First-principles data

| Crystal | Symmetry | Case | Functional | Remark | Calculated band gap [eV] | observed |
|---|---|---|---|---|---|---|
| AgGa | Cmmm | lattice parameters set to AgAl values | RPBE | - | 0.00 | - |
| ZrSnS4 | - | sheet, +2% uniaxial strain in its plane, at right angles to a shortest lattice vector, other dimensions held | PBE | - | 0.28 | - |
| PtAu | P4/mmm | biaxially strained by -1% in the (110) plane | revPBE | - | 0.00 | unstrained Au0.5Pt0.5 (alloy): band gap = 0 eV (metallic, no gap) |
| omeiite (OsAs2) | - | - | PBEsol | - | 0.65 | optical gap = 0.9 eV (300 K, direct) |
| calcite-type InBO3 | - | - | HSEsol | - | 4.62 | band gap = 5.3 eV (calcite type, powder) |
| HfGeSi2O8 | Cmm2 | - | PBEsol | - | 2.63 | - |
| delafossite LaCuO2 | R-3m | - | LAK | - | 2.87 | - |
| NaNbS2 | P63/mmc | - | AM05 | - | 0.63 | - |
| Hf3Ge2 | P4/mbm | -3% equibiaxial strain in (110), other strain components zero | PBEsol | - | 0.00 | unstrained Hf3Ge2 (P4/mbm): band gap = 0 eV (metallic, no gap) |
| MoAs2 | C2/m | applied [001]–[010] shear of +1.8% | PBE | - | 0.00 | unstrained MoAs2 (C2/m): band gap = 0 eV (a metal, no gap) |
| GaAlAs2 | Cm | -1.5% uniaxial strain along [100] | HSE06@PBE | - | 1.70 | - |
| Ga4SbAs3 | P-43m | - | PBE | - | 0.00 | GaAs0.75Sb0.25 (alloy, F-43m): band gap = 1.08 eV (film, 300 K, photoemission) |
| W2S3Se | - | nanosheet, strained +1% along both in-plane axes | HSE06 | - | 2.12 | - |
| filled skutterudite LaRu4P12 | - | +0.5% [001] uniaxial strain | PBEsol | - | 0.00 | unstrained LaRu4P12 (Im-3): band gap = 0 eV (a metal, no gap) |
| Ag | Im-3m | - | optB86b-vdW | - | 0.00 | Ag (Fm-3m): band gap = 0 eV (a metal, no gap) |
| pyrochlore In2Ge2O7 | - | biaxially strained by +1% in the (110) plane | PBEsol0 | - | 3.61 | unstrained In2Ge2O7 (C2/m): band gap = 4.43 eV |
| Ga4PAs3 | Pm | under 1 GPa pressure | HSE06@PBE | - | 1.55 | Ga4PAs3 (alloy, F-43m): band gap = 1.72 eV (film, photoluminescence) |
| Ga4AlSbAs4 | I-4m2 | - | PBE0 | - | 1.83 | - |
| LaLuSi2O7 | C2 | applied [100]–[010] shear of +4.5% | PBE0@PBE | - | 7.46 | - |
| VTaC2 | R-3m | - | LDA (VWN) | - | 0.00 | - |
| SiC | Pmm2 | biaxially strained by +1.5% in the (100) plane | LDA | - | 0.00 | unstrained SiC (6H, P63mc): band gap = 3.02 eV (298 K) |
| Ti3CrMo2N6 | P-6 | +1.5% biaxial strain in the (0001) plane | AM05 | - | 0.00 | - |
| NaAgClBr | R3m | biaxially strained by +1.5% in the (0001) plane | HSE06@PBE | - | 3.59 | - |
| Pb2SSe | P4/nmm | -2.4% [001] uniaxial strain | PBEsol | doubtful: the gap is so narrow that the bands may be crossed or inverted | 0.07 | unstrained PbS0.5Se0.5 (alloy, Fm-3m): band gap = 0.33 eV (300 K) |